DFT results

HfTiS4 (P-3m1) | LDA+SOC | computed smallest direct gap: 0.355 eV
AlPS4 (I-4), +0.5% biaxial strain in the (001) plane | HSE | computed band gap: 3.57 eV
Cs2SnCl5I (I4mm, tetragonal) | AM05 | hole mass (harmonic mean over directions): 1.138 m_e
RbKAu2SeS (Amm2, orthorhombic) | r²SCAN | formation energy: -0.87 eV per atom
Ti3Ta3Si4 (Amm2, orthorhombic) | HSE (remark: doubtful: it includes the strain energy of another functional's geometry) | formation energy: -0.83 eV per atom
MgCdZnO3 (P3m1, trigonal), -1% biaxial strain in the (0001) plane | PET-MAD-S 1.6 (machine-learned potential) | volume: 13.0 Å³ per atom
Sc2SbP (P63/mmc, hexagonal) | GGA-PBEsol | lowest optical phonon at the zone centre (negative if imaginary): 78.47 cm⁻¹ | resistivity from phonons at 300 K (in the basal plane): 28.41 μΩ cm | resistivity from phonons at 300 K (along c): 134.3 μΩ cm | electron-phonon coupling constant λ: 0.351 | electrons' mean free path at 300 K: 5.490 nm
CrPdFeNi3 (R3m) | PET-OMat-S (machine-learned potential) (remark: not the ground state) | transverse speed of sound in a polycrystal: 2.874 km/s | elastic Debye temperature: 412.9 K
V3Co4Zn (R-3m, rhombohedral), on the lattice of Ti3Co4Zn | GGA-PBEsol | lowest optical phonon at the zone centre (negative if imaginary): 122.2 cm⁻¹
Cs2MoF5 (P4/mmm, tetragonal), +0.75% biaxial strain in the (001) plane | HSE (remark: not the ground state) | lowest optical phonon at the zone centre (negative if imaginary): 36.07 cm⁻¹
LaRuGa5 (P4/mmm, tetragonal) | GGA-PBEsol | shear modulus (Hill average): 55.95 GPa | Young's modulus (Hill average): 139.6 GPa | elastic constant C11: 175.6 GPa | elastic constant C12: 36.33 GPa | elastic constant C13: 61.59 GPa | elastic constant C33: 160.3 GPa
IrIn2 (P-62m, hexagonal) | HSE | density of states within about 0.2 eV of the Fermi level: 0.267 states/eV per atom
B19 MoRh (Pmma, orthorhombic), +4.5% shear strain between [100] and [001] | r²SCAN+D3(BJ)-ATM | density of states within about 0.2 eV of the Fermi level: 0.707 states/eV per atom | mean Fermi velocity: 5.201 10⁵ m/s | energy relative to the unstrained cell: 10.25 meV/atom | shear stress: 5.073 GPa
double perovskite Ba2MgWO6 (Fm-3m) | r²SCAN | volume: 13.3 Å³ per atom [experiment: volume 13.35 Å³/atom (diffraction)]
CsNaHgS2 (I-4m2, tetragonal) | TPSS | volume: 29.1 Å³ per atom
In6AlAs6Sb (R3m, rhombohedral) | PET-MAD-S 1.6 (machine-learned potential) | lowest optical phonon at the zone centre (negative if imaginary): 24.01 cm⁻¹